Simulation summary

monoclinic CrCuS₄W in P2/m | GGA-PBE | net magnetization: 0.21 Bohr magnetons per atom
cubic C₃NV₄ in Pm-3m, with the lattice vectors of Ti₄C₃N | GGA-PBEsol | net magnetization: 0.00 Bohr magnetons per atom
calcite-type vanadium borate | PW91 | net magnetization: 0.40 Bohr magnetons per atom; vs measured: saturation moment per atom = 0.362 μB (single crystal, static magnetisation)
trigonal Fe₂Ni in P-3m1, -3.6% equibiaxial strain in (0001) | TPSS | net magnetization: 1.93 Bohr magnetons per atom
CaPdCoP2 in I-4m2 | r²SCAN | net magnetization: 0.00 Bohr magnetons per atom
trigonal Fe₂LaO₆Ti in P3m1 | GGA-PBE | net magnetization: 0.90 Bohr magnetons per atom
MnCoPd2 in Pmmm, -0.5% uniaxial strain along [001] | WC | net magnetization: 1.58 Bohr magnetons per atom
cubic CoFeGeV in F-43m | GGA-PBEsol | net magnetization: 0.48 Bohr magnetons per atom; vs measured: CoFeGeV (alloy, Im-3m): saturation moment per atom = 0.4481 μB (100 K, magnetization isotherm to 3 T)